Computed values

According to HSE, the Pt-Ni compound Pt3Ni2 (space group No. 2) (ferromagnetically ordered) has a calculated band gap of 0.0 eV.
At the MACE-MPA-0 (machine-learned potential) level, the Mg-Co compound MgCo2 (space group No. 227) shows a V/N of 13 A^3/atom.
At the PET-OMat-S (machine-learned potential) level, Cd7Se6Te (space group No. 12) shows an E_form of -0.4 eV per atom.
According to r2SCAN+D3(BJ), niobium vanadium antimonide (NbV2Sb) (space group No. 40) has an E_form of -0.3 eV per atom.
According to r²SCAN, the Pt-Sn compound Pt8Sn (space group No. 139) (-1.6% (110) biaxial strain) has an ε⊥ (normal to the (110) plane) of 2.315 %.
According to SCAN, Ir2SnB2 (space group I4/mmm) (remark: doubtful: it includes the strain energy of another functional's geometry) has an E_form of -0.1 eV per atom.
According to r2SCAN+D3(BJ), TeAsI (space group P21/m) has a V/N of 33 A^3/atom.
At the PET-OMAD-S (machine-learned potential) level, TiPt3Au2 (space group Cmmm) shows a V/N of 16 A^3/atom.
According to r²SCAN, Ta3Si5C8 (space group P3m1) has a V/N of 12 A^3/atom.
At the HSE06+D3 level, C34H44 (space group P-1) (at 3 GPa) shows a D_calc of 1.372 g cm⁻³, a mean NN distance of 1.125 Å, a minimum first-shell distance around H of 1.075 Å, a largest H–ligand distance in the first coordination shell of 1.096 Å and a change in cell volume of -14.71 %.
According to vdW-DF, C16H4F6P2Se2 (space group No. 2) has a harmonic average of the effective mass of holes over crystal directions of 2.742 m0.
According to DFT-LDA, strontium nickel nitride (Sr3NiN3) (space group No. 63) has a net magnetic moment μ of 0.0 μB per atom.
At the r²SCAN level, Sr2IrBiO6 (space group P-1) (remark: not the ground state; doubtful) shows an E_form of -1.9 eV per atom.
At the v2-sregTM level, Ti8CoPd3 (space group P4/mmm) shows a net magnetic moment μ of 0.1 μB per atom.
At the HSE level, barium strontium tin sulfide (BaSrSnS4) (space group No. 11) shows a calculated minimum direct band gap of 3.407 eV.
According to r²SCAN, Pd2CoNiSb8 (space group P-1) (-0.75% biaxial strain in the (001) plane) has an electronic density of states near the Fermi level (within about 0.4 eV) of 0.410 states/eV per atom, a strain energy per atom of 1.573 meV per atom and an average in-plane stress (tensile positive) of -1.576 GPa.
According to PET-OMat-S (machine-learned potential), the Fe-Ga compound Fe5Ga (space group No. 164) (remark: without LO-TO splitting) has a highest phonon wavenumber at q = 0 (without LO–TO splitting) of 291 1/cm.
According to HSE, Sc4FeSeS2 (space group No. 10) has an electronic density of states near the Fermi level (within about 0.2 eV) of 0.068 states/eV per atom.
At the r²SCAN level, molybdenum aluminum germanide (MoAlGe) (space group No. 107) shows a D_calc of 7.208 g cm⁻³, a mean NN distance of 2.679 Å, an a-axis lattice constant of 3.264 Å, a lattice parameter c of 8.458 Å and an average distance from the Mo site to its 14 nearest neighbors of 2.877 Å.
At the evGW0@r2SCAN level, nitrogen (space group No. 167) (+2.4% shear deformation between [1-100] and [11-20]) shows a calculated minimum direct band gap of 14.29 eV. In experiments on N2 (Pa-3), the optical gap is 8.5 eV (film, 6 K, VUV absorption).
At the GFN1-xTB (tight binding) level, C4Si (space group R3m) (-2.4% uniaxial strain along [0001]) shows a harmonic average of the effective mass of holes over crystal directions of 0.989 m0.
At the r2SCAN+D3(BJ) level, CaS2 (space group Pa-3) shows a V/N of 24 A^3/atom.
According to r²SCAN, AgGe2Te3 (space group No. 15) (+2% (010) biaxial strain) has a V/N of 26 A^3/atom.
According to DFT-LDA, the Ta-Fe-Ga compound TaFeGa5 (space group No. 123) (-2.25% (001) biaxial strain) has a strain energy per atom of 9.451 meV per atom and an average in-plane stress (tensile positive) of -4.944 GPa.
At the GGA-PBEsol level, tungsten iron phosphide (W2Fe3P) (space group No. 194) shows an electronic density of states near the Fermi level (within about 0.4 eV) of 1.235 states/eV per atom, a spin polarization ratio near the Fermi energy of -24.93 %, a maximum site-projected spin moment of 0.692 Bohr magnetons, a MAE per atom (> 0 for easy axis) of -0.121 meV per atom, a magnetocrystalline anisotropy constant K (K > 0 for an easy axis) of -1.665 MJ/m³ and an element-resolved orbital moment for the most magnetic element of 0.043 Bohr magnetons.
According to r2SCAN+SOC, the Mn-Li-Au compound Mn2Li3Au3 (space group No. 47) (remark: not the ground state) has an electronic density of states near the Fermi level (within about 0.2 eV) of 0.413 states/eV per atom, a maximum site-projected spin moment of 4.098 Bohr magnetons and a maximum on-site orbital magnetic moment (absolute value) of 0.035 Bohr magnetons.
At the GGA-PBEsol level, La3NiAl3Ge2 (space group P-62m) shows a reflectivity at 589 nm of 57.45 %, a refractive index at a wavelength of 589 nm of 3.792, a k (589 nm) of 3.561, a refractive index at a wavelength of 193 nm of 1.108 and a k (193 nm) of 2.193.
At the GGA-PBEsol level, beta-Sn (space group I41/amd) (+2.4% uniaxial strain along [001]) shows a V/N of 27 A^3/atom. Experiment gives unstrained Sn (I41/amd) a volume of 27.06 Å³/atom (298 K, diffraction).
According to GGA-PBEsol, HgPbSSe (space group No. 10) (at p = 6 GPa) has a calculated band gap of 0.0 eV.
At the HLE17 level, PuPt (space group Pm-3m) shows an electronic density of states near the Fermi level (within about 0.2 eV) of 3.225 states/eV per atom, a mean Fermi speed of 0.862 10⁵ m/s, a spin polarization ratio near the Fermi energy of 97.69 % and a maximum site-projected spin moment of 5.693 Bohr magnetons.
At the HSE level, BeZn2Se2Te (space group P3m1) (+2.25% biaxial strain in the (10-10) plane, other dimensions held) shows an electron effective mass of 0.15 m0.
At the rVV10+U level, the Gd-Rh-Al compound Gd2Rh3Al (space group No. 166) shows a calculated band gap of 0.0 eV.